DFT results

| Formula | Symmetry | System | Method | Remark | Result | measured |
|---|---|---|---|---|---|---|
| NbTi2N3 | Immm | - | vdW-DF-cx | - | heat of formation -2.0 eV/atom | - |
| Ti2CaSrO6 | Cmcm | -2.25% biaxial strain in the (010) plane, other dimensions held | GGA-PBEsol | - | average in-plane normal stress (+ tensile, − compressive) -10.02 GPa | - |
| Hf3Nb5N8 | Pmm2 | - | PET-OMat-S (machine-learned potential) | without LO-TO splitting | ω_max(Γ) 640 1/cm | - |
| hexagonal close-packed Y | - | - | GGA-PBE | - | DOS near E_F (about ±0.2 eV) 1.987 states/eV per atom; mean carrier speed at the Fermi energy 2.692 10⁵ m/s | - |
| D023 Al3Zr | I4/mmm | at 15 GPa | EAM (force field) | - | V/N 16 Å3/atom | Al3Zr (I4/mmm) at ambient pressure: volume = 17.34 Å³/atom (diffraction) |
| Mg2SmNd | Fm-3m | on the lattice of Li2SmNd | r²SCAN | - | DOS near E_F (about ±0.2 eV) 3.624 states/eV per atom; mean carrier speed at the Fermi energy 0.881 10⁵ m/s; spin polarization near E_F 78.02 %; highest spin moment of any atom 5.841 μB | - |
| KRbCo2O3 | R-3m | - | GGA-PBEsol | not the ground state | net magnetic moment μ 0.4 μ_B/atom | - |
| Co3NdSi2 | Imma | - | GGA-PBE | - | V/N 14 Å3/atom | - |